Calculated properties

Calculations on Hf₂N₂O (space group C2/m) with HSEsol yield a calculated Eg^dir of 3.342 eV.
With HSE12s, we obtain for the (110) face of Nb₂CN (space group Cmc2₁) (4.1 Å film) a WF of 2.65 eV.
Calculations on Cu substituting for Si in Ba2Ga3Si (space group P-6m2) (1 in 4) with r2SCAN meta-GGA yield a substitutional energy of 0.73 eV.
Calculations on a sheet of HfZrS2Te2 (space group C2/m) (3 layers) with MS-PBEl yield an electronic density of states near the Fermi level (within about 0.2 eV) of 0.133 states/eV per atom.
With r²SCAN+rVV10, we obtain for neutral Hf on the Te site (next to 3 Hf) in HfPtTe₄ (space group P-3m1) (24-atom cell) an electronic density of states near the Fermi level (within about 0.4 eV) of 0.429 states/eV per atom.
Calculations on La₆Rh₂CoAu (space group R3) with GGA-PBEsol yield an electronic density of states near the Fermi level (within about 0.4 eV) of 0.843 states/eV per atom.
Calculations on a (11-20)-oriented film of Ta₃TiC₄ (about 8 Å thick ({110} on the underlying cubic axes), with Nb for the outermost Ta) with HSE06 hybrid DFT yield an electronic density of states near the Fermi level (within about 0.2 eV) of 0.237 states/eV per atom.
Calculations on a neutral Tl-site vacancy (site 2 of 2) in RbLaTl₂I₆ (space group R3) (30-atom cell) with r²SCAN+D3(BJ)-ATM yield a total magnetic moment per cell of 1 μ_B and a largest atomic spin magnetic moment of 0.095 μ_B.
Calculations on a N-for-O substitution (site 3 of 4) in ordered Sn₀.₂₅Ge₀.₇₅O₂ (space group Pmmm) (1 in 32) with HSE06 hybrid DFT yield a calculated largest energy gap near the Fermi level of 2.843 eV, a calculated E_gap (HOMO-LUMO) of 2.843 eV, a total magnetic moment per cell of 1 μ_B and a largest atomic spin magnetic moment of 0.702 μ_B.
With r2SCAN meta-GGA, we obtain for Cu2C2N2SeS (space group Pm) an electron band mass of 1.73 m₀.
With HSE06 hybrid DFT, we obtain for the (010) face of CaNi₂In₂ (space group C2/m) (6.0 Å film) an electronic density of states near the Fermi level (within about 0.2 eV) of 0.443 states/eV per atom.
With r2SCAN meta-GGA, we obtain for Pb substituting for Ge (site 1 of 3) in RhGe4 (space group P3121) (1 in 24) a unit cell dimension a of 6.251 Å, a length of lattice vector c of 7.892 Å, an avg. dopant–NN distance (9 neighbors) of 2.914 Å and a relative change in mean atomic volume of 1.928 %.
With GGA-PBEsol, we obtain for the (110) face of CoNi₂Cu₂Al₅ (space group P4mm) (8.2 Å film) an electronic density of states near the Fermi level (within about 0.2 eV) of 0.451 states/eV per atom and a largest atomic spin magnetic moment of 0.000 μ_B.
Calculations on Cd₂HgS₂Se (space group Cmc2₁) with DFT-LDA yield a directionally averaged hole effective mass (harmonic mean) of 0.182 m₀.
Calculations on neutral O in an interstitial position in V₃P (space group Pm-3n) (32-atom cell, V-rich) with r2SCAN meta-GGA yield a formation enthalpy of -0.27 eV.
Calculations on TaIrCu3Ni (space group R3m) with SevenNet-l3i5 (machine-learned potential) yield a polycrystalline shear modulus in the Voigt-Reuss-Hill approximation of 55.60 GPa, an E_VRH of 152.0 GPa, a highest zone-center phonon frequency of the computed cell of 385.0 cm-1, a TaIrCu₄–TaIrNi₄ mixing energy (F-43m endmembers as reference) of -7.734 meV per atom, a ν (Hill average) of 0.366 and a longitudinal acoustic velocity (polycrystalline average) of 4.410 km s⁻¹.
With GGA-PBEsol, we obtain for the (11-20) face of RuNi₃Cu₂ (space group P3m1) (6.3 Å film) an electronic density of states near the Fermi level (within about 0.2 eV) of 1.332 states/eV per atom, a spin polarisation in the vicinity of the Fermi level of -46.69 % and a largest atomic spin magnetic moment of 0.740 μ_B.
With r²SCAN+rVV10, we obtain for a Ge-for-Bi substitution in ZnBi₂O₄ (space group C2/m) (1 in 8) a total magnetic moment per cell of 1 μ_B and a largest atomic spin magnetic moment of 0.156 μ_B.
With GGA-PBEsol, we obtain for an Al-for-In substitution (site 2 of 3) in Ba₂AgZn₃In₄ (space group C222) (1 in 12) a substitutional energy of 0.32 eV.
Calculations on a Pb-for-Sb substitution in Nb₃Sb₂Te₅ (space group I-43m) (1 in 8) with r2SCAN meta-GGA yield a unit cell dimension a of 9.910 Å, an avg. dopant–NN distance (7 neighbors) of 3.128 Å and a relative change in mean atomic volume of 0.458 %.
With r2SCAN meta-GGA, we obtain for a sheet of TiHf2S6 (space group P-31m) (1 layer) an IP of 6.52 eV.
With r²SCAN+rVV10, we obtain for LiSO₃F (space group C2/m) a V/N of 12.2 A^3/atom. In the lab, LiSO3F (C2/m) shows a volume of 13.50 Å³/atom (diffraction).
Calculations on the (10-10) face of ScAg₃Zn₂ (space group P6₃/mmc) (3.9 Å film) with GGA-PBEsol yield a specific surface energy of 1.25 J/m^2.
With optB88-vdW, we obtain for the (110) face of Cs₂SeCl₆ (space group Fm-3m) (7.3 Å film) an IP of 6.65 eV.
Calculations on a neutral Se-site vacancy (site 1 of 2) in HfInSe₂ (space group R3m) (28-atom cell) with GGA-PBEsol yield an electronic density of states near the Fermi level (within about 0.4 eV) of 0.458 states/eV per atom.
With r2SCAN meta-GGA, we obtain for the (010) surface of LiAg3Ru2O6 (space group C2/m) (4.4 Å film) an EA of 5.60 eV.
With PBE0, we obtain for neutral Cd on the Hg site (site 4 of 6) in CdHg₆Te₇ (space group P1) (28-atom cell) a calculated largest energy gap near the Fermi level of 0.883 eV and a calculated E_gap (HOMO-LUMO) of 0.883 eV.
Calculations on a neutral vanadium interstitial in VSnPtS₆ (space group Cm) (27-atom cell, from the pure elements) with PET-OMat-S (machine-learned potential) (remark: doubtful: it includes the strain energy of another functional's geometry) yield a formation enthalpy of -1.41 eV.
Calculations on a Re-for-In substitution in zincblende InP (space group F-43m) (1 in 16) with r2SCAN meta-GGA yield a unit cell dimension a of 5.872 Å, an avg. dopant–NN distance (4 neighbors) of 2.310 Å and a relative change in mean atomic volume of -1.677 %.
With r2SCAN meta-GGA, we obtain for NiAu₄Cu₅ (space group P4/mmm) a V/N of 13.8 A^3/atom.
With SevenNet-l3i5 (machine-learned potential), we obtain for ordered Cs₁.₅KNa₀.₅As (space group C2/m) a formation enthalpy of -0.23 eV per atom.
Calculations on Mo substituting for Ge in clinopyroxene MgGeO3 (space group C2/c) (1 in 8) with GGA-PBEsol yield a total magnetic moment per cell of 1.926 μ_B.